HSE06+D3 predicts that HoBr2F (P6_3/mmc, hexagonal) has an enthalpy of formation of -2.85 eV/atom.
r2SCAN+U gives neutral v(O) in Ga2VO4 (Imma, orthorhombic) (O-rich) an energy of formation of 4.74 eV.
DFT (r2SCAN) gives Ba24Sr7PrO32 (R3m) an enthalpy of formation of -2.78 eV/atom.
DFT (r2SCAN) predicts that Sr7ZrSi6O21 (R-3, rhombohedral) has an enthalpy of formation of -3.29 eV/atom.
r2SCAN+rVV10 predicts that the (110) surface of Sb2TeS5 (Pmmn) (remark: perhaps lowered by a distortion) has a surface energy of 0.28 J m-2.
hybrid DFT (HSE06) predicts that pyrochlore Sm2Sn2O7 (remark: 4f levels left out) has a calculated energy band gap of 4.58 eV.
DFT (r2SCAN) gives the (11-1) surface of Zn17W18TcN36 (Cm) (remark: perhaps lowered by a distortion) a surface energy of 1.99 J m-2.
DFT (r2SCAN) predicts that Ag3PSe4 (Pmn2_1, orthorhombic) has a net spin moment of 0.00 μB per atom.
r2SCAN+rVV10 predicts that Ca (Im-3m) has a Wulff shape elongation of 1, a flatness of the Wulff construction of 1, a largest {hkl} Wulff area fraction of 46 %, a Wulff-averaged surface energy of 0.574 J m-2, a nanoparticle formation energy (size 5 nm) of 0.206 eV/atom and an equilibrium crystal shape (ECS) sphericity Ψ of 0.97.
DFT (r2SCAN) predicts that BaPd3Au2 (P6/mmm, hexagonal) (remark: −2.03 eV and −1.37 eV on other faces) has an E_ads(S) from r2SCAN of -1.65 eV.
DFT (r2SCAN) predicts that SrLa4Pt4 (I4/m) (remark: with spin-orbit coupling) has a formation energy with respect to competing phases of 44 meV per atom.
DFT (r2SCAN) gives Ti6GaSb (Pm-3, cubic) a bulk modulus B of 117 GPa.
r2SCAN+rVV10 gives Ba6Zn2O (P2_1/c, monoclinic) a calculated energy band gap of 0.00 eV.
hybrid DFT (HSE06) gives GaAl2N3 (Cmc2_1, orthorhombic) a calculated minimum direct band gap of 4.78 eV and a calculated band gap in the presence of spin-orbit coupling of 4.78 eV. Measurements on GaAl2N3 (alloy, P63mc) find a band gap of 4.87 eV (film, optical transmittance and reflectance).
r2SCAN+rVV10 gives ScAuSi (P-6m2, hexagonal) an atomic volume of 17.5 Å^3/atom. Measurements on ScAuSi (P-6m2) find a volume of 17.42 Å³/atom (diffraction).
DFT (r2SCAN) predicts that NiFe2Se4 (C2/m, monoclinic) has a largest site-resolved magnetic moment of 3.46 μ_B, a saturation magnetization of 0.00 T, an absolute value of the spin polarization at EF of 0.00 % and an energy of the lowest non-ferromagnetic order relative to the ferromagnetic state of -28 meV per magnetic atom.
hybrid DFT (HSE06) gives Tl2GeTe5 (P4/mbm, tetragonal) a calculated minimum direct band gap of 0.19 eV. Experiment gives it a band gap of 0.17 eV (Seebeck curve shape).
r2SCAN with independent particles and HSE06's gap predicts that Cs2Ag2ZrTe4 (C222, orthorhombic) (gap: HSE06, wavelength: 589, thickness: 500) has a variation of the optical absorption onset with polarisation of 0.34 eV, an optical absorption coefficient α at 589 nm of 0.00 per μm, a maximum theoretical power conversion efficiency (PCE) of a solar absorber layer 500 nm thick of 10.6 % and an ε∞ (IPA) of 6.46.
DFT (r2SCAN) predicts that the (11-20) surface plane of Ga3VO7 (R3m, rhombohedral) has a surface energy of 1.56 J m-2.
DFT (r2SCAN) predicts that Ti3AlO (Pm-3m) has an atomic volume of 13.8 Å^3/atom.
r2SCAN+rVV10 gives InSbSe (Pbam, orthorhombic) (elements: metals) a ΔE for the lowest-energy site swap of two unlike atoms of 1.63 eV.
hybrid DFT (HSE06) predicts that Rb3Y(BO3)2 (Pnnm) has a calculated minimum direct band gap of 4.75 eV.
DFT (r2SCAN) gives the (210) surface plane of Pd2Te (Pnma, orthorhombic) (remark: on (210), next to Pd) a r2SCAN H2S* dissociation barrier of 0.67 eV, a kinetic barrier to dissociative adsorption of H2S gas with the r2SCAN meta-GGA of 0.30 eV, a r2SCAN final-state (FS) energy of H2S split into neighbouring adsorbates of 0.07 eV and a H2S dissociation TS energy (r2SCAN) of 0.296 eV.
DFT (r2SCAN) predicts that Ta4FeGa (P4/mcc) has a bulk modulus B of 201 GPa.